formula & symmetry & system & functional & remark & result & experiment \\
\hline
Ru$_{4}$Os$_{5}$Ga$_{3}$Al$_{3}$Si$_{9}$ & P-1 & - & PBEsol & - & energy relative to competing phases 6 meV per atom & - \\
Rh6VO4(PO4)5 & Imm2 & - & r2SCAN & - & average volume per atom 12.5 Å³/atom & - \\
LiSrO & P4/nmm & - & PBEsol & - & average volume per atom 17.8 Å³/atom & - \\
Ti2V4C5 & C2/m & - & r2SCAN & - & bulk modulus 239 GPa & - \\
Ba(N$_{3}$)F & P4/nmm & - & HSE06 & - & average volume per atom 16.9 Å³/atom & - \\
Zn$_{2}$Sc$_{2}$O$_{5}$ & R3m & - & r2SCAN & - & crystal density 4.55 g cm⁻³; energy relative to competing phases 106 meV per atom; cohesive energy 5.57 eV atom⁻¹ & - \\
Li$_{2}$RuSi$_{3}$ & P6$_{3}$/mmc & - & r2SCAN & - & modulus of rigidity (G) 65 GPa; Young's modulus 163 GPa & - \\
(101) CuIn$_{5}$Te$_{8}$ surface & I-4m2 & - & r2SCAN+rVV10 & - & surface formation energy 0.53 J/m^2 & - \\
Ba2CrO4 & Pnma & - & r2SCAN+U & the magnetic order is undecided & largest site-resolved magnetic moment 1.48 μ_B; magnetic polarization J 0.10 T; energy gain of the FM state over the most stable alternative spin configuration 0.0 meV per magnetic atom & - \\
YSiS$_{3}$ & R-3 & - & r2SCAN with independent particles and HSE06's gap, at 589 nm & - & Δn at 589 nm (for hν < direct E$_{g}$) 0.323; sub-direct-gap refractive index n(589 nm) 2.48 & - \\
perovskite bismuth indate & Pna2$_{1}$ & - & r2SCAN & - & average volume per atom 14.2 Å³/atom & volume 13.99 Å³/atom (diffraction) \\
Ni$_{2}$FeS$_{3}$ & Pmmn & gap: HSE06, wavelength: 193, period: 100, width: 30, height: 150 & Meep, on r2SCAN & - & wire-grid polarizer extinction ratio at 193 nm 26.7 dB; WGP transmission T (λ = 193 nm) 28 % & - \\
TaNb$_{2}$O$_{3}$ & P4/mmm & - & r2SCAN & - & magnetic moment 0.00 Bohr magnetons per atom & - \\
In8GeO8 & Fm-3m & - & PBEsol & - & E$_{form}$ -1.14 eV atom⁻¹ & - \\
half-Heusler MgCuSn & - & wavelength: 800, thickness: 10 & PBEsol & - & plasma energy (minimum over polarisation directions) 7.04 eV; middle principal plasma frequency normalised by the highest 1; spectral width of the transparent region above the lowest plasmon frequency 0.00 eV; reflectance (800 nm) 85 %; LSPR quality factor −ε′/ε″ (λ = 800 nm) 3.20; CIE L* 68 & - \\
LiGaSiAs$_{2}$Te & Cc & - & HSE06 & - & calculated smallest direct gap 2.45 eV & - \\
Y5Bi4S & R-3m & - & PBEsol & - & modulus of rigidity (G) 36 GPa; Young's modulus 91 GPa & - \\
VO & Cmcm & - & r2SCAN+U & - & bulk modulus 183 GPa & - \\
Hf$_{4}$CN$_{3}$ & P3m1 & - & PBEsol & - & magnetic moment 0.00 Bohr magnetons per atom & - \\
ordered Mg$_{0.75}$Hg$_{0.25}$As$_{4}$ & C2 & temperature: 300 & Boltzmann equation in r2SCAN & - & BTE-calculated mean phonon thermal conductivity κ$_{ph}$ at room temperature using the r²SCAN functional 0.83 W/(m·K); lowest principal lattice thermal conductivity at room temperature from the phonon Boltzmann equation with r2SCAN force constants 0.56 W/(m·K); ratio of κ$_{L}$ in the most conductive direction to that in the least conductive at room temperature (Boltzmann transport, r²SCAN) 1.74; mean relative phonon linewidth at room temperature (BTE, r2SCAN) 2.35 %; Wigner coherence term as a fraction of the total lattice thermal conductivity at room temperature (r2SCAN, Boltzmann transport) 21.14 % & - \\
(0001) NaGa$_{3}$SnP$_{4}$ surface & P3m1 & - & r2SCAN & may be polar & surface formation energy 0.62 J/m^2 & - \\
CuPd$_{3}$O$_{4}$ & Pnnm & - & r2SCAN+U & - & magnetic moment 0.00 Bohr magnetons per atom & - \\
ordered Cs$_{0.5}$Rb$_{0.5}$Bi & P2$_{1}$2$_{1}$2$_{1}$ & - & HSE06 & - & calculated smallest direct gap 0.76 eV; calculated electronic band gap E$_{g}$ with SOC included 0.49 eV & - \\
Ag3In2O4 & R-3m & - & r2SCAN & - & average volume per atom 14.4 Å³/atom & - \\
(11-26) BeGeF$_{6}$ surface & R-3 & - & r2SCAN & - & surface formation energy 0.34 J/m^2 & - \\
TmHO & P2$_{1}$/c & temperature: 300, mass of: O, mass: 24.0 & Boltzmann equation in r2SCAN, with O's mass set to 24 & - & directionally averaged κ$_{L}$ at room temperature from the r2SCAN phonon BTE with one element's mass altered 21.13 W/(m·K); lattice thermal conductivity along the most conductive direction at room temperature (BTE, r2SCAN, atomic mass of one element changed) 27.33 W/(m·K); lowest directional κ$_{L}$ at room temperature (r2SCAN, phonon BTE, mass of one element altered) 13.40 W/(m·K); r2SCAN-BTE phonon thermal conductivity anisotropy factor (highest/lowest direction) at room temperature after changing the atomic mass of one element 2.04; isotopically pure average lattice thermal conductivity at room temperature (r2SCAN, BTE, one element's mass changed) 21.15 W/(m·K); average phonon linewidth-to-frequency ratio at room temperature from the r2SCAN Boltzmann transport equation with the mass of one element modified 1.20 % & - \\
Ti$_{8}$C$_{3}$N$_{2}$ & C2/m & - & r2SCAN & - & magnetic moment 0.00 Bohr magnetons per atom & - \\
LiMnIr$_{6}$ & Pmmm & - & r2SCAN & - & calculated bandgap energy 0.00 eV & - \\
Zr$_{3}$Ti$_{2}$TaO & Fd-3m & - & r2SCAN & - & crystal density 7.70 g cm⁻³; energy relative to competing phases 80 meV per atom; cohesive energy 6.13 eV atom⁻¹; D(E$_{F}$) 1.13 per eV per atom & - \\
Nb2MoTc2 & P4mm & - & r2SCAN & - & ρ(300 K) 7.1 uOhm cm & - \\
(131) Sc$_{6}$O$_{5}$N surface & C2/m & - & r2SCAN & - & surface formation energy 1.25 J/m^2 & - \\
BaPo & P63/mmc & - & r2SCAN+rVV10 & - & crystal density 6.25 g cm⁻³; energy relative to competing phases 40 meV per atom; cohesive energy 4.16 eV atom⁻¹ & BaPo (halite type, Fm-3m): density 6.3 g/cm³ \\